First-principles data

According to HSE06, BaPtHI in #160 has a calculated direct band gap of 3.93 eV, a D_calc of 5.77 g/cm³ and a formation energy with respect to competing phases of 200 meV atom⁻¹.
At the r2SCAN level, NeCaF2 in Fm-3m shows a D_calc of 3.54 g/cm³ and a cohesive energy of 3.95 eV atom⁻¹.
At the r2SCAN+rVV10 level, half-Heusler TiRuSb in #216 shows a largest site-resolved magnetic moment of 0.53 μB, a saturation magnetic polarisation Js of 0.17 T, an abs((N_↑ − N_↓)/(N_↑ + N_↓)) at EF of 45 % and a FM stabilisation energy against the most favourable competing order of 13.4 meV per magnetic atom.
According to r2SCAN, HfCo₂Si₂ in #139 has a calculated energy gap of 0.00 eV.
At the r2SCAN level, Sc₂RuAg₂ in #139 shows a phonon-limited resistivity at room temperature along the most conductive direction (r2SCAN) of 9.90 μΩ cm, a ρ_max/ρ_min over crystal directions in r2SCAN of 2.43, a phonon-limited resistivity at 77 K from the Ziman formula (r2SCAN) of 2.62 μΩ cm, a r2SCAN phonon-limited TCR at room temperature of 0.36 % per K, a Drude relaxation time at room temperature (r2SCAN) of 18.4 fs and an intraband plasma energy at the r2SCAN level of 4.04 eV.
According to HSE06, Li₂CaHfF₈ in #82 has a calculated energy gap of 9.48 eV.
As measured, ThTe2I2 (C2/m) has a volume of 39.44 Å³/atom (diffraction). According to r2SCAN+rVV10, ThTe₂I₂ in #12 has a volume per atom of 40.1 Å^3/atom.
According to r2SCAN, TaPt₂Zn in #139 has a volume per atom of 15.3 Å^3/atom.
At the r2SCAN+rVV10 level, Hg2WO4 in C2/c shows a D_calc of 9.55 g/cm³, a formation energy with respect to competing phases of 12 meV atom⁻¹ and a cohesive energy of 4.54 eV atom⁻¹.
According to r2SCAN+rVV10, NaCuMgTe2 in P3m1 has a formation enthalpy of -0.75 eV atom⁻¹.
Experiment gives TlCl (Pm-3m) a band gap of 3.22 eV (indirect). At the r2SCAN+rVV10 level, TlCl in Cmcm shows a calculated energy gap of 2.58 eV.
At the r2SCAN level, Li5NbAl2 in R-3m shows a largest site-resolved magnetic moment of 0.54 μB, a saturation magnetic polarisation Js of 0.00 T, an abs((N_↑ − N_↓)/(N_↑ + N_↓)) at EF of 0.0 % and a FM stabilisation energy against the most favourable competing order of -9 meV per magnetic atom.